Computed values

- HfNbCSi (space group R3m): PET-MAD-S 1.6 (machine-learned potential) polycrystalline shear modulus in the Voigt-Reuss-Hill approximation 81.37 GPa, E_VRH 210.0 GPa, stiffness matrix element C11 264.5 GPa, stiffness matrix element C12 94.45 GPa, stiffness matrix element C13 130.2 GPa, stiffness matrix element C33 266.5 GPa
- In3PAs2 (space group Imm2): GFN1-xTB (tight binding) polycrystalline shear modulus in the Voigt-Reuss-Hill approximation 17.28 GPa, E_VRH 47.12 GPa, polycrystalline Poisson's ratio ν (Hill average) 0.363, calculated Vickers hardness (empirical relation) 2.609 GPa, polycrystalline P-wave velocity 3.905 km s⁻¹, vt (polycrystal) 1.808 km s⁻¹
- monoclinic Pb₃PtSe₂Te₂ (space group Pm): GFN1-xTB (tight binding) (remark: doubtful: it relaxed to a cell whose proportions differ from the given one's by over 8%) polycrystalline shear modulus in the Voigt-Reuss-Hill approximation 28.60 GPa, E_VRH 75.44 GPa, polycrystalline Poisson's ratio ν (Hill average) 0.319, polycrystalline P-wave velocity 3.324 km s⁻¹, vt (polycrystal) 1.715 km s⁻¹, θD from elastic constants 192.4 K
- tetragonal C₂Co₃Li₂Ni₃ (space group P4̄m2): PET-OMat-S (machine-learned potential) polycrystalline shear modulus in the Voigt-Reuss-Hill approximation 80.74 GPa, E_VRH 209.1 GPa, stiffness matrix element C11 356.2 GPa, stiffness matrix element C12 76.05 GPa, stiffness matrix element C13 77.10 GPa, stiffness matrix element C33 354.6 GPa
- hexagonal CdLi₂Mg (space group P6₃/mmc): PET-MAD-S 1.6 (machine-learned potential) polycrystalline shear modulus in the Voigt-Reuss-Hill approximation 5.67 GPa, E_VRH 15.93 GPa, stiffness matrix element C11 51.59 GPa, stiffness matrix element C12 43.11 GPa, stiffness matrix element C13 5.04 GPa, stiffness matrix element C33 48.82 GPa
- tetragonal Ba₂InO₆Sb (space group P4/mmm): MACE-MPA-0+D3(BJ) (machine-learned potential) polycrystalline shear modulus in the Voigt-Reuss-Hill approximation 76.68 GPa, E_VRH 189.3 GPa, stiffness matrix element C11 246.7 GPa, stiffness matrix element C12 73.23 GPa, stiffness matrix element C13 60.94 GPa, stiffness matrix element C33 194.2 GPa
- trigonal Se (space group P3₁21): PET-OMat-S+D3(BJ) (machine-learned potential) polycrystalline shear modulus in the Voigt-Reuss-Hill approximation 14.79 GPa, E_VRH 37.08 GPa, relative energy E_rel (reference: P3221 structure) -0.25 meV/atom [lab value: shear modulus 6.46 GPa (gray), Young's modulus 24 GPa]
- alpha-W: SevenNet-l3i5 (machine-learned potential) polycrystalline shear modulus in the Voigt-Reuss-Hill approximation 90.49 GPa, E_VRH 248.2 GPa, stiffness matrix element C11 455.5 GPa, stiffness matrix element C12 254.6 GPa, stiffness matrix element C44 84.38 GPa [lab value: shear modulus 150 GPa, Young's modulus 410 GPa (wire), C11 501 GPa (bcc, single crystal, 298 K), C12 198 GPa (bcc, single crystal, 298 K), C44 160.7 GPa (single crystal, 298 K)]
- tetragonal Ga₆LiPd (space group P4/mmm): MACE-MPA-0 (machine-learned potential) (remark: doubtful: it relaxed to a cell whose proportions differ from the given one's by over 8%) polycrystalline shear modulus in the Voigt-Reuss-Hill approximation 12.39 GPa, E_VRH 34.51 GPa, stiffness matrix element C11 60.46 GPa, stiffness matrix element C12 39.52 GPa, stiffness matrix element C13 56.30 GPa, stiffness matrix element C33 96.86 GPa
- monoclinic IrO₈Ru₃ (space group C2/m): GFN1-xTB (tight binding) polycrystalline shear modulus in the Voigt-Reuss-Hill approximation 66.25 GPa, E_VRH 176.1 GPa, polycrystalline Poisson's ratio ν (Hill average) 0.329, polycrystalline P-wave velocity 5.703 km s⁻¹, vt (polycrystal) 2.878 km s⁻¹, θD from elastic constants 434.8 K
- cadmium thiogallate (CdGa₂S₄): AM05 polycrystalline shear modulus in the Voigt-Reuss-Hill approximation 22.22 GPa, E_VRH 55.82 GPa, stiffness matrix element C11 56.95 GPa, stiffness matrix element C12 25.27 GPa, stiffness matrix element C13 31.25 GPa
- cubic NiZnZr₆ (space group Pm3̄): PET-OMat-S (machine-learned potential) polycrystalline shear modulus in the Voigt-Reuss-Hill approximation 24.94 GPa, E_VRH 68.76 GPa, stiffness matrix element C11 166.3 GPa, stiffness matrix element C12 58.16 GPa, stiffness matrix element C44 13.98 GPa
- monoclinic C₄CrNbTa₄ (space group C2/m): PET-OMat-S (machine-learned potential) polycrystalline shear modulus in the Voigt-Reuss-Hill approximation 132.5 GPa, E_VRH 336.4 GPa, polycrystalline Poisson's ratio ν (Hill average) 0.269, polycrystalline P-wave velocity 5.870 km s⁻¹, vt (polycrystal) 3.299 km s⁻¹, θD from elastic constants 470.9 K
- tetragonal CdCl₄Cu (space group I4̄): MACE-MPA-0 (machine-learned potential) polycrystalline shear modulus in the Voigt-Reuss-Hill approximation 4.96 GPa, E_VRH 12.23 GPa, stiffness matrix element C11 17.77 GPa, stiffness matrix element C12 -0.88 GPa, stiffness matrix element C13 5.07 GPa, stiffness matrix element C33 14.69 GPa
- double perovskite Ba₂NbO₆Y: PBE polycrystalline shear modulus in the Voigt-Reuss-Hill approximation 78.27 GPa, E_VRH 196.8 GPa, stiffness matrix element C11 264.7 GPa, stiffness matrix element C12 70.29 GPa, stiffness matrix element C44 67.69 GPa [lab value: Young's modulus 217 GPa (nanoindentation)]
- tetragonal CNbW (space group P4/nmm): MACE-MPA-0 (machine-learned potential) polycrystalline shear modulus in the Voigt-Reuss-Hill approximation 131.5 GPa, E_VRH 344.8 GPa, stiffness matrix element C11 487.3 GPa, stiffness matrix element C12 224.0 GPa, stiffness matrix element C13 211.6 GPa, stiffness matrix element C33 464.4 GPa
- cubic Fe₇Pt (space group Im3̄m): EAM (force field) polycrystalline shear modulus in the Voigt-Reuss-Hill approximation 87.79 GPa, E_VRH 230.6 GPa, stiffness matrix element C11 272.8 GPa, stiffness matrix element C12 172.7 GPa, stiffness matrix element C44 127.9 GPa, polycrystalline Poisson's ratio ν (Hill average) 0.314
- trigonal SeTeZn₂ (space group P3m1): PET-MAD-S 1.6 (machine-learned potential) polycrystalline shear modulus in the Voigt-Reuss-Hill approximation 26.05 GPa, E_VRH 67.10 GPa, stiffness matrix element C11 88.71 GPa, stiffness matrix element C12 36.87 GPa, stiffness matrix element C13 29.26 GPa, stiffness matrix element C33 107.2 GPa
- InB5N6 (space group Cm): PET-MAD-S 1.6 (machine-learned potential) polycrystalline shear modulus in the Voigt-Reuss-Hill approximation 169.7 GPa, E_VRH 414.5 GPa, polycrystalline Poisson's ratio ν (Hill average) 0.221, polycrystalline P-wave velocity 10.32 km s⁻¹, vt (polycrystal) 6.172 km s⁻¹, θD from elastic constants 1023 K
- trigonal MoN₂Zr (space group P3̄m1): PBEsol polycrystalline shear modulus in the Voigt-Reuss-Hill approximation 192.6 GPa, E_VRH 477.1 GPa, stiffness matrix element C11 478.2 GPa, stiffness matrix element C12 180.7 GPa, stiffness matrix element C13 186.3 GPa, stiffness matrix element C33 713.7 GPa
- monoclinic SiSn₁₁ (space group Cm): GFN1-xTB (tight binding) polycrystalline shear modulus in the Voigt-Reuss-Hill approximation 18.37 GPa, E_VRH 49.69 GPa
- cubic CaZrO3 (space group Pm-3m): MACE-MPA-0+D3(BJ) (machine-learned potential) polycrystalline shear modulus in the Voigt-Reuss-Hill approximation 81.49 GPa, E_VRH 210.4 GPa, stiffness matrix element C11 346.1 GPa, stiffness matrix element C12 78.73 GPa, stiffness matrix element C44 57.83 GPa, polycrystalline Poisson's ratio ν (Hill average) 0.291 [lab value: CaZrO3 (Pnma): Young's modulus 180 GPa (ceramic)]
- orthorhombic Si₂TaZr (space group Pmc2₁): PET-OMat-S (machine-learned potential) polycrystalline shear modulus in the Voigt-Reuss-Hill approximation 100.8 GPa, E_VRH 251.1 GPa, polycrystalline Poisson's ratio ν (Hill average) 0.246, polycrystalline P-wave velocity 6.013 km s⁻¹, vt (polycrystal) 3.491 km s⁻¹, θD from elastic constants 453.2 K
- zinc blende AsGa (space group F4̄3m): GFN1-xTB (tight binding) polycrystalline shear modulus in the Voigt-Reuss-Hill approximation 29.82 GPa, E_VRH 75.92 GPa, stiffness matrix element C11 83.79 GPa, stiffness matrix element C12 41.65 GPa, stiffness matrix element C44 37.64 GPa, polycrystalline Poisson's ratio ν (Hill average) 0.273 [lab value: shear modulus 46.6 GPa, Young's modulus 117 GPa, C11 118.77 GPa (β-ZnS type, single crystal, 298 K), C12 53.2 GPa, C44 59.5 GPa (cubic), Poisson's ratio 0.244 (isotropic average of measured elastic constants)]
- zinc blende GaP: rSCAN polycrystalline shear modulus in the Voigt-Reuss-Hill approximation 56.39 GPa, E_VRH 140.4 GPa, stiffness matrix element C11 144.6 GPa, stiffness matrix element C12 65.45 GPa, stiffness matrix element C44 71.48 GPa [lab value: shear modulus 56.5 GPa, Young's modulus 142.9 GPa (zincblende, isotropic polycrystal average), C11 141.2 GPa (single crystal, 300 K), C12 62 GPa (zincblende, 300 K), C44 70.47 GPa (single crystal, 300 K)]
- galena (PbS): PET-OMAD-S (machine-learned potential) polycrystalline shear modulus in the Voigt-Reuss-Hill approximation 25.16 GPa, E_VRH 65.17 GPa, stiffness matrix element C11 135.8 GPa, stiffness matrix element C12 11.63 GPa, stiffness matrix element C44 12.30 GPa, polycrystalline Poisson's ratio ν (Hill average) 0.295 [lab value: shear modulus 33 GPa (cubic, polycrystal, 293 K, isotropic average from single-crystal data), Young's modulus 70.2 GPa (300 K, from measured sound speeds, ultrasonic pulse-echo), C11 127 GPa (rock salt, 300 K), C12 29.8 GPa (cubic), C44 24.8 GPa (galena, single crystal, 298 K), Poisson's ratio 0.267 (isotropic-solid value)]
- Na2TaNbN4 (space group C2/m): PET-OMat-S (machine-learned potential) polycrystalline shear modulus in the Voigt-Reuss-Hill approximation 89.50 GPa, E_VRH 218.1 GPa
- trigonal CdTe₂Zn (space group P3m1): Stillinger-Weber (force field) polycrystalline shear modulus in the Voigt-Reuss-Hill approximation 20.41 GPa, E_VRH 53.69 GPa, stiffness matrix element C11 83.26 GPa, stiffness matrix element C12 37.08 GPa, stiffness matrix element C13 30.83 GPa, stiffness matrix element C33 73.91 GPa
- tetragonal Fe₆MnNiPt₂ (space group P4mm): PET-OMat-S (machine-learned potential) polycrystalline shear modulus in the Voigt-Reuss-Hill approximation 62.77 GPa, E_VRH 166.9 GPa, stiffness matrix element C11 305.0 GPa, stiffness matrix element C12 55.67 GPa, stiffness matrix element C13 149.4 GPa, stiffness matrix element C33 169.7 GPa
- tetragonal SeZn (space group P4/nmm): PET-OMat-S+D3(BJ) (machine-learned potential) polycrystalline shear modulus in the Voigt-Reuss-Hill approximation 20.95 GPa, E_VRH 50.76 GPa, energy relative to zinc blende 157.6 meV/atom, polycrystalline Poisson's ratio ν (Hill average) 0.211 [lab value: SeZn (F-43m): shear modulus 29.1 GPa, Young's modulus 70.3 GPa (polycrystal, CVD), Poisson's ratio 0.29]
- tetragonal Mn₃Ni₈Pt (space group P4/mmm): PET-OMat-S (machine-learned potential) polycrystalline shear modulus in the Voigt-Reuss-Hill approximation 91.92 GPa, E_VRH 233.4 GPa, stiffness matrix element C11 243.4 GPa, stiffness matrix element C12 130.8 GPa, stiffness matrix element C13 133.7 GPa, stiffness matrix element C33 236.6 GPa
- TaNbCN (space group P4/mmm): PET-OMat-S (machine-learned potential) polycrystalline shear modulus in the Voigt-Reuss-Hill approximation 133.2 GPa, E_VRH 348.7 GPa, stiffness matrix element C11 456.4 GPa, stiffness matrix element C12 300.7 GPa, stiffness matrix element C13 148.8 GPa, stiffness matrix element C33 631.6 GPa